Computed values

Task: estimate the GGA-PBEsol result for Pt2Sn3 in P63/mmc.
Answer: cell parameter a 4.357 angstrom and lattice constant c 13.00 angstrom
In the lab, Pt2Sn3 (P63/mmc) shows a = 4.34, c = 12.96 Å (D5_b (Pt2Sn3 type)).

Task: estimate the r²SCAN result for the point defect Ga$_{\mathrm{Cd}}$ (site 2 of 2) in ordered Mg$_{0.5}$Cd$_{0.25}$Zn$_{0.25}$O in Cm, monoclinic (1 in 4).
Answer: cell parameter a 20.17 angstrom, b lattice parameter 3.083 angstrom, lattice constant c 5.347 angstrom, ⟨d⟩ from the doped site to its 6 NNs 2.062 angstrom and relative variation of the volume per atom -1.045 %

Q: What does r²SCAN give for ordered Sb$_2$Se$_{0.5}$Te$_{2.5}$ in P-1, triclinic?
A: The cell parameter a is 4.262 angstrom, the b lattice parameter is 7.368 angstrom and the lattice constant c is 10.89 angstrom.

Q: What does GGA-PBEsol give for body-centered cubic Li?
A: The cell parameter a is 3.445 angstrom, the crystal density is 0.564 g/cm3, the mean nearest-neighbour (NN) spacing is 2.984 angstrom and the average distance from Li to its 8 nearest neighbors is 2.984 angstrom.
Experimentally, Li (Im-3m) has a = 3.5 Å (bcc, 298 K) and a density of 0.534 g/cm³ (specific gravity).

Task: estimate the r2SCAN+D3(BJ) result for SSe$_3$SnTi in Pm, monoclinic.
Answer: cell parameter a 6.026 angstrom, b lattice parameter 3.639 angstrom, lattice constant c 6.454 angstrom and conventional-cell β 90.71 °

Q: What does GGA-PBEsol give for Fe$_2$O$_3$ in R-3c, rhombohedral?
A: The cell parameter a is 4.711 angstrom, the lattice constant c is 13.21 angstrom, the crystal density is 6.265 g/cm3, the mean nearest-neighbour (NN) spacing is 1.871 angstrom and the minimum distance between any two atoms is 1.871 angstrom.
As measured, Fe2O3 (hexagonal, R-3c) has a density of 5.24 g/cm³.

Task: estimate the GGA-PBE result for the point defect Mg$_{\mathrm{Sr}}$ in ordered Ba$_{0.75}$Sr$_{0.25}$S in Pm-3m, cubic (1 in 4).
Answer: cell parameter a 6.375 angstrom, ⟨d⟩ from the doped site to its 6 NNs 3.126 angstrom and relative variation of the volume per atom 0.460 %

Q: What does GGA-PBE give for the point defect Ge$_{\mathrm{Al}}$ (site 5 of 6) in ordered AlAs$_{0.5}$Sb$_{0.5}$ in Cm, monoclinic (8.33% Ge)?
A: The cell parameter a is 22.13 angstrom, the b lattice parameter is 4.229 angstrom, the lattice constant c is 7.328 angstrom, the ⟨d⟩ from the doped site to its 4 NNs is 2.684 angstrom and the relative variation of the volume per atom is 0.813 %.

Task: estimate the GGA-PBE result for In$_2$S$_3$ in R-3c, rhombohedral.
Answer: cell parameter a 6.663 angstrom, lattice constant c 17.89 angstrom, crystal density 4.721 g/cm3, mean nearest-neighbour (NN) spacing 2.593 angstrom and minimum distance between any two atoms 2.593 angstrom
Measurements on it find a = 6.561, c = 17.57 Å (diffraction). Measurements on In2S3 (β, I41/amd) find a density of 4.63 g/cm³ (300 K).

Q: What does GGA-PBEsol give for S substituting for C in Ti2CrCN2 in P-3m1 (1 in 4)?
A: The cell parameter a is 3.034 angstrom, the lattice constant c is 7.175 angstrom, the ⟨d⟩ from the doped site to its 6 NNs is 2.309 angstrom and the relative variation of the volume per atom is 3.609 %.

Task: estimate the GGA-PBEsol result for the point defect Li$_{\mathrm{Pt}}$ (next to 5 Al, 3 Cu and 3 Pt) in Al$_2$CuPt$_2$ in P3m1, trigonal (1 in 12).
Answer: cell parameter a 4.146 angstrom, lattice constant c 5.177 angstrom, ⟨d⟩ from the doped site to its 11 NNs 2.599 angstrom and relative variation of the volume per atom -0.616 %

Task: estimate the GGA-PBEsol result for AgPS$_3$ in C2/m, monoclinic.
Answer: cell parameter a 11.12 angstrom, b lattice parameter 6.729 angstrom and lattice constant c 7.044 angstrom
Measurements on it find a = 11.21, b = 6.998 Å (X-ray diffraction, on the paper's own axes).

Q: What does GGA-PBEsol give for the point defect O$_{\mathrm{N}}$ (site 1 of 3) in N$_8$Si$_6$Sr in Imm2, orthorhombic (1 in 16)?
A: The cell parameter a is 7.903 angstrom, the b lattice parameter is 9.203 angstrom, the lattice constant c is 4.839 angstrom, the ⟨d⟩ from the doped site to its 2 NNs is 1.680 angstrom and the relative variation of the volume per atom is -0.315 %.

Q: What does r²SCAN give for ordered Si$_{0.875}$Ge$_{0.125}$ in P-43m, cubic?
A: The cell parameter a is 5.475 angstrom.

Task: estimate the GGA-PBEsol result for PbGeSi14 in P-42m.
Answer: cell parameter a 5.524 angstrom and lattice constant c 11.05 angstrom

Q: What does PBE+D3(BJ) give for the point defect As$_{\mathrm{S}}$ (next to 3 Ti) in ordered Zr$_{0.5}$Ti$_{0.5}$S$_2$ in P-3m1, trigonal (under +1% of biaxial strain in the (0001) plane, 25% As)?
A: The cell parameter a is 3.543 angstrom, the lattice constant c is 11.16 angstrom, the ⟨d⟩ from the doped site to its 3 NNs is 2.633 angstrom and the relative variation of the volume per atom is -0.233 %.

Task: estimate the GGA-PBEsol result for the point defect Zn$_{\mathrm{Y}}$ (site 2 of 2) in InO$_6$ScY$_2$ in R3, rhombohedral (12.5% Zn).
Answer: cell parameter a 5.559 angstrom, lattice constant c 14.48 angstrom, ⟨d⟩ from the doped site to its 6 NNs 2.180 angstrom and relative variation of the volume per atom -1.360 %

Q: What does r²SCAN give for Br$_3$GaIn$_3$ in Pm-3m, cubic?
A: The cell parameter a is 5.923 angstrom.

Q: What does GGA-PBEsol give for the point defect Ge$_{\mathrm{Ga}}$ (site 5 of 8) in ordered GaP$_{0.125}$As$_{0.875}$ in Pm, monoclinic (6.25% Ge)?
A: The cell parameter a is 6.918 angstrom, the b lattice parameter is 3.991 angstrom, the lattice constant c is 13.05 angstrom, the ⟨d⟩ from the doped site to its 4 NNs is 2.497 angstrom and the relative variation of the volume per atom is 0.817 %.

Task: estimate the r²SCAN result for the point defect Nb$_{\mathrm{Mo}}$ in ordered W$_{0.5}$Mo$_{0.5}$O$_3$ in P4mm, tetragonal (1 in 4).
Answer: cell parameter a 5.325 angstrom, lattice constant c 4.012 angstrom, ⟨d⟩ from the doped site to its 5 NNs 1.927 angstrom and relative variation of the volume per atom 1.091 %

Q: What does GGA-PBEsol give for CaO$_5$SiSn in C2/c, monoclinic?
A: The cell parameter a is 6.686 angstrom, the b lattice parameter is 8.906 angstrom and the lattice constant c is 7.171 angstrom.
Experiment gives it a = 6.668 Å (X-ray diffraction, on the paper's own axes).

Q: What does GGA-PBEsol give for Al$_4$CuRu in P4/mmm, tetragonal?
A: The cell parameter a is 4.265 angstrom and the lattice constant c is 5.396 angstrom.

Task: estimate the DFT-LDA result for the point defect Hf$_{\mathrm{Ti}}$ in Mo$_4$TaTiW$_2$ in R-3m, rhombohedral (1 in 4).
Answer: cell parameter a 4.435 angstrom, lattice constant c 21.72 angstrom, ⟨d⟩ from the doped site to its 8 NNs 2.740 angstrom and relative variation of the volume per atom 0.806 %

Q: What does GGA-PBE give for the point defect Al$_{\mathrm{Cd}}$ in ordered Mg$_{0.5}$Cd$_{0.5}$Te in R3m, rhombohedral (1 in 7)?
A: The cell parameter a is 4.649 angstrom, the lattice constant c is 22.64 angstrom, the ⟨d⟩ from the doped site to its 4 NNs is 2.706 angstrom and the relative variation of the volume per atom is -0.174 %.